Compound	Space group	System	experiment	Method	Remark	Result
K₂Na₂GeO₄	C2/m, monoclinic	-	-	WC	-	calculated minimum direct band gap 0.942 eV
kesterite Cu₂ZnSnS₄	-	-3% uniaxial deformation along [001]	unstrained Cu2ZnSnS4 (I-4): thermal conductivity = 5.1 W/(m K) (single crystal, 295 K, 3-omega method), thermal conductivity = 4.72 W/(m K) (300 K)	DFT (r2SCAN)	-	frequency of the lowest Γ-point optical mode (negative values denote imaginary frequencies) 75.27 cm^-1; average lattice thermal conductivity at room temperature 9.748 W m-1 K-1; κ_L perpendicular to c at room temperature 9.754 W m-1 K-1; lattice thermal conductivity in the c direction at room temperature 9.735 W m-1 K-1; κ_l,avg (300 K, no isotope scattering) 9.858 W m-1 K-1
2H-WS₂	P6₃/mmc, hexagonal	-4.5% strain along [11̄00], no Poisson relaxation	-	r2SCAN+D3(BJ)	-	total energy per atom referenced to zero strain 32.67 meV atom⁻¹; uniaxial stress (tension positive) -13.44 GPa
TiIrAgCu	F-43m	on the lattice of TiIrPdCu	-	DFT-PBEsol	-	density of electronic states g(E) within roughly 0.2 eV on either side of the Fermi level 0.613 states/eV per atom; ⟨v_F⟩ 4.267 10⁵ m/s
NiCu	Pmma, orthorhombic	-	-	r2SCAN+rVV10	-	E_form 0.1 eV atom⁻¹
Y₃Zr	Pm3̄m, cubic	-	-	hybrid DFT (HSE06)	-	density of electronic states g(E) within roughly 0.2 eV on either side of the Fermi level 1.251 states/eV per atom; ⟨v_F⟩ 2.660 10⁵ m/s
TaRhAgCu	F4̄3m, cubic	keeping the TaRhCoCu lattice	-	DFT-PBEsol	-	density of electronic states g(E) within roughly 0.2 eV on either side of the Fermi level 0.837 states/eV per atom; ⟨v_F⟩ 2.850 10⁵ m/s
RbGaGeBr₂Cl₄	C2, monoclinic	-	-	DFT-PBEsol	-	E_form -1.2 eV atom⁻¹
Zn₄SSe₂Te	P4̄m2, tetragonal	-	-	DFT (r2SCAN)	-	elastic Debye temperature θ_D 278.6 K
ZnV₂O₆	Amm2, orthorhombic	under 2 GPa pressure	ZnV2O6 (C2/m) at ambient pressure: smallest direct gap = 2.6 eV (powder, diffuse reflectance)	HSEsol	-	calculated minimum direct band gap 3.217 eV
HfMoSn	I4/mmm, tetragonal	keeping the HfNbSn lattice	-	hybrid DFT (HSE06)	without LO-TO splitting	ω_max(Γ) 220 cm^-1
SrAu₂	Fd3̄m, cubic	-	-	DFT (r2SCAN)	-	ρ_calc 11.58 g/cm³; nearest-neighbor distance averaged over all atoms 3.068 Å; cell parameter a 8.204 Å; mean bond length between the Au site and its 6 nearest neighbours 2.901 Å
Na2MgZrSe4	P2/m	-	-	DFT (r2SCAN)	-	frequency of the lowest Γ-point optical mode (negative values denote imaginary frequencies) 60.73 cm^-1
Y₂CS	R3m, rhombohedral	-0.75% (112̄0) biaxial strain	-	DFT (r2SCAN)	-	cell parameter a 3.664 Å; cell parameter along the c axis 19.45 Å; ρ_calc 4.859 g/cm³; nearest-neighbor distance averaged over all atoms 2.580 Å; distance from sulfur to the closest atom in its first coordination shell 2.824 Å; d_max from S to its first coordination shell 2.866 Å
chalcopyrite BeSiN₂	I4̄2d, tetragonal	+2% (110) biaxial strain	unstrained BeSiN2 (Pna21): volume = 8.36 Å³/atom (diffraction)	mBEEF	-	cell volume per atom 9 Å³ per atom
Mg₂Zn₃Al	R3̄m, rhombohedral	-	-	hybrid DFT (HSE06)	-	E_form -0.1 eV atom⁻¹
SrCd₂C₃N₆	C2/m, monoclinic	-	-	DFT-PBEsol	-	static dielectric constant κ 11
TaTe₂	P6₃/mmc, hexagonal	keeping the VTe₂ lattice	-	vdW-DF2	-	density of electronic states g(E) within roughly 0.2 eV on either side of the Fermi level 1.013 states/eV per atom
TeS₂	R3̄m, rhombohedral	-	-	vdW-DF3-opt2	without LO-TO splitting	ω_max(Γ) 293 cm^-1
La₃As₂Bi	P3̄m1, trigonal	-	-	PBEsol+U+SOC	-	density of electronic states g(E) within roughly 0.2 eV on either side of the Fermi level 0.248 states/eV per atom
chalcopyrite-type ZnSnSb₂	-	-	-	PET-MAD-S 1.6+D3(BJ) (machine-learned potential)	-	frequency of the lowest Γ-point optical mode (negative values denote imaginary frequencies) 55.72 cm^-1
CsMgSb	P4/nmm, tetragonal	-	-	DFT (LDA)	-	cell volume per atom 33 Å³ per atom
MoIr₂Al	P4/mmm, tetragonal	-	-	DFT-PBEsol	-	elastic constant C13 201.2 GPa; elastic constant C33 428.7 GPa; elastic constant C44 200.6 GPa; VRH Poisson's ratio 0.251; polycrystalline P-wave velocity 5.872 km/s; aggregate shear-wave velocity V_S 3.384 km/s
ScAl₂N₃	Cmc2₁, orthorhombic	-	-	DFT-PBEsol	-	calculated minimum direct band gap 2.966 eV